Simulation summary

Within PBEsol, K2 Nb1 O6 Ta1 [P4/mmm, no. 123] ((001) plane strained biaxially by +2%, remaining dimensions unchanged) is found to have a theoretical energy gap of 1.46 eV. As measured, unstrained KTa0.5Nb0.5O3 (alloy) has a band gap of 3.6 eV.
HgTiNSb [P3m1] was studied in MACE-MPA-0 (machine-learned potential) (remark: doubtful: it relaxed to a cell whose proportions differ from the given one's by over 8%), where its E_f equals 0.20 eV/atom.
Within PBEsol, Co6 Ta1 Ti1 [P4/mmm, no. 123] (uniaxial strain ∥ [100]: +1.5%) is found to have an average DOS within approximately ±0.2 eV of the Fermi level of 1.137 states/eV per atom, a strain-induced change in total energy of 1.760 meV/atom and a uniaxial stress (tension positive) of 3.541 GPa.
Within LDA, WMoN2 [Pmm2] (-0.5% biaxial strain in the (010) plane) is found to have a V/N of 9.8 Å3/atom.
A two-dimensional structure of Mo1 Se4 W1 was studied in PW91, where its CBM depth below vacuum equals 4.99 eV.
Si4 Ti3 Zr1 [Pm, no. 6] (+2% biaxial strain parallel to (100)) was studied in PBEsol, where its V/N equals 15.7 Å3/atom.
La2 Mg1 O6 Si1 [P4/mmm, no. 123] was studied in SevenNet-l3i5 (machine-learned potential), where its E_f equals -3.01 eV/atom.
Mn3 Ni3 Sn2 [Pm, no. 6] (uniaxial strain ∥ [100]: -1.2%) was studied in r²SCAN, where its average DOS within approximately ±0.2 eV of the Fermi level equals 0.515 states/eV per atom, its degree of spin polarisation around EF equals -9.18 % and its maximum site-projected spin moment equals 3.758 μ_B.
Hf2 Se8 Ti1 Zr1 [P-3m1, no. 164] was studied in rev-vdW-DF2, where its average DOS within approximately ±0.4 eV of the Fermi level equals 0.213 states/eV per atom.
Fe1 S2 Se2 Ti2 [C2/m, no. 12] (P = 10 GPa) was studied in PBE, where its average DOS within approximately ±0.2 eV of the Fermi level equals 0.522 states/eV per atom.
rutile-type IrO₂ (uniaxial strain ∥ [001]: +1%) was studied in WC, where its average DOS within approximately ±0.2 eV of the Fermi level equals 0.479 states/eV per atom.
Cl12 Cs3 Pt2 Rb1 [P-4m2, no. 115] (under +2.25% shear between [001] and [100]) was studied in PBEsol (remark: doubtful), where its hole eff. mass (directional harmonic avg.) equals 3.538 m_e.
ferroelectric LiNbO₃ [R3c, no. 161] was studied in PBEsol, where its V/N equals 10.5 Å3/atom. In the lab, it shows a volume of 10.62 Å³/atom (293 K, diffraction).
B2 NiAl [Pm-3m] (at 3 GPa) was studied in MEAM (force field), where its V/N equals 11.7 Å3/atom. As measured, NiAl (Pm-3m) at ambient pressure has a volume of 11.96 Å³/atom (diffraction).
Within PBE, Cd1 Cu1 O6 Sn2 [R3, no. 146] is found to have a V/N of 12.6 Å3/atom.
As2 Ge1 S2 Te2 [Cm, no. 8] (P = 6 GPa) was studied in MS2, where its theoretical energy gap equals 0.00 eV.
Within PBE, Lu2TaNbO8 [P2] (-0.75% uniaxial strain along [100]) is found to have a hole eff. mass (directional harmonic avg.) of 1.976 m_e, a strain-induced change in total energy of 0.527 meV/atom and a uniaxial stress (tension positive) of -1.732 GPa.
Within PBE, As2 Ni1 [Fm-3m, no. 225] is found to have a minimum optical phonon frequency ω_min at the Γ point (imaginary modes negative) of 157.1 cm-1.
Within SevenNet-l3i5 (machine-learned potential), N2 Nb1 Ti1 [P-6, no. 174] (remark: without LO-TO splitting) is found to have a highest optical phonon frequency at Γ of 623 cm-1.
Au1 Ga1 O2 [P3m1, no. 156] was studied in PBE, where its E_f equals -0.68 eV/atom.
Within LDA, W2Mo2STe7 [Pm] is found to have a theoretical minimum vertical band gap of 0.740 eV.
Within rSCAN, cubic GaAs (+0.75% biaxial strain parallel to (001)) is found to have a V/N of 23.1 Å3/atom. Experiment gives unstrained GaAs (F-43m) a volume of 22.59 Å³/atom (diffraction).
Within PBEsol, a two-dimensional structure of Mo1 Te2 is found to have a unit-cell parameter a of 3.483 Å, a ⟨dNN⟩ of 2.701 Å and a distance between the outermost atomic planes of 3.605 Å.
Within GFN1-xTB (tight binding), O8 Ti3 Zr1 [C2/m, no. 12] is found to have a theoretical energy gap of 1.53 eV.